DFT results

Task: estimate the r²SCAN+SOC result for double perovskite Ba2MgUO6.
Answer: atomic volume 14.7 Å^3/atom

Task: estimate the rev-vdW-DF2 result for WTi2S2Se4 (P3m1) (ε_biax = -1% in the (0001) plane).
Answer: atomic volume 20.8 Å^3/atom

Q: What does HSE06 give for Cd7HgSeTe7 (Pmm2)?
A: The atomic volume is 34.6 Å^3/atom.

Task: estimate the GGA-PBEsol result for cubic BaTiO3 (ε_biax = -2.4% in the (001) plane).
Answer: atomic volume 12.2 Å^3/atom
Measurements on unstrained BaTiO3 (Pm-3m) find a volume of 12.86 Å³/atom (diffraction).

Task: estimate the MS-PBEl result for In6N3P2As (Pmm2).
Answer: atomic volume 17.2 Å^3/atom

Q: What does GGA-PBEsol give for Co2Ni9As (P4/mmm) (-2.4% biaxial strain in the (001) plane)?
A: The atomic volume is 10.4 Å^3/atom.

Q: What does GGA-PBEsol give for ordered CoGa0.8Al0.2 (P4/mmm) (uniaxial [110] strain of +1.5%)?
A: The atomic volume is 11.5 Å^3/atom.

Task: estimate the SOGGA result for Co2WSi3 (P-4m2).
Answer: atomic volume 13.2 Å^3/atom

Task: estimate the BEEF-vdW result for Ta2Hf3CrN6 (C2/m).
Answer: atomic volume 11.2 Å^3/atom

Q: What does EAM (force field) give for MgZr2Pt9 (P4/mmm) (ε_biax = +1% in the (110) plane)?
A: The atomic volume is 16.9 Å^3/atom.

Q: What does r²SCAN+D3(BJ) give for C16H24Cl2N2O4 (P-1) (ε_biax = +1% in the (001) plane)?
A: The atomic volume is 8.5 Å^3/atom.
As measured, unstrained C16H24Cl2N2O4 (P-1) has a volume of 8.71 Å³/atom (100 K, diffraction).

Task: estimate the vdW-DF result for A15 Mo3Ge (Pm-3n).
Answer: atomic volume 15.8 Å^3/atom

Task: estimate the SevenNet-l3i5+D3(BJ) (machine-learned potential) result for ordered Mg0.8Zn0.2Se0.2Te0.8 (Cm) (ε_biax = +0.75% in the (001) plane).
Answer: atomic volume 30.7 Å^3/atom

Q: What does GGA-PBEsol give for ordered Ti3Mo0.5W0.5Fe2 (I4/mmm)?
A: The atomic volume is 13.5 Å^3/atom.

Q: What does PET-OMAD-S (machine-learned potential) give for Ga5AlN2As4 (Cm) (-3% uniaxial strain along [001])?
A: The atomic volume is 18.0 Å^3/atom.

Task: estimate the GGA-PBEsol result for TaRhCoPt (Pmmm) (uniaxial [001] strain of +0.5%).
Answer: atomic volume 13.8 Å^3/atom

Q: What does PET-OMat-S (machine-learned potential) give for ZnAs2 (I4122)?
A: The atomic volume is 22.3 Å^3/atom.
As measured, ZnAs2 (P21/c) has a volume of 23.29 Å³/atom (diffraction).

Task: estimate the MACE-MPA-0 (machine-learned potential) result for YO2 (Fm-3m).
Answer: atomic volume 13.8 Å^3/atom
In experiments on YO2 (P21/c), the volume is 17.16 Å³/atom (diffraction).

Q: What does r²SCAN give for Ga4NP2As (Cm) (uniaxial [001] strain of -1.5%)?
A: The atomic volume is 18.1 Å^3/atom.

Task: estimate the GGA-PBEsol result for cubic double perovskite Sr2AlNbO6 (ε_biax = +1.5% in the (001) plane).
Answer: atomic volume 12.0 Å^3/atom

Q: What does r²SCAN give for Pt7Al (Fm-3m) (at a pressure of 6 GPa)?
A: The atomic volume is 14.7 Å^3/atom.

Task: estimate the GGA-PBEsol result for Cu5Al4 (I4/mmm) (uniaxial [100] strain of -3%).
Answer: atomic volume 12.9 Å^3/atom

Q: What does r²SCAN give for Y6IrO12 (R-3)?
A: The atomic volume is 13.5 Å^3/atom.

Q: What does SG4 give for Al7P2As3Bi2 (R3m)?
A: The atomic volume is 24.2 Å^3/atom.

Q: What does HSE06 give for ordered Cd0.2Zn0.8S0.4Se0.6 (R3m) (ε_biax = -2.4% in the (0001) plane)?
A: The atomic volume is 22.2 Å^3/atom.

Q: What does GGA-PBEsol give for AgMnTiS4 (Imma)?
A: The atomic volume is 18.3 Å^3/atom.

Q: What does r²SCAN give for ordered PbSn0.5Si0.5As2 (I-42m)?
A: The atomic volume is 30.1 Å^3/atom.

Q: What does GGA-PBEsol give for Y5Mo2S12 (C2/m)?
A: The atomic volume is 22.0 Å^3/atom.

Task: estimate the HSE06+D3 result for C14H12N2O4 (P-1) (ε_biax = -1.6% in the (001) plane).
Answer: atomic volume 9.4 Å^3/atom
When unstrained C14H12N2O4 (P-1) is measured, the volume is 9.71 Å³/atom (173 K, diffraction).

Q: What does HSE06 give for In2GeS5 (P1)?
A: The atomic volume is 28.8 Å^3/atom.

Q: What does GGA-PBEsol give for Zr5BSn3 (P63/mcm) (uniaxial [1-100] strain of +1%)?
A: The atomic volume is 20.0 Å^3/atom.

Task: estimate the MS-PBEl result for ScAgS2 (P3m1).
Answer: atomic volume 21.3 Å^3/atom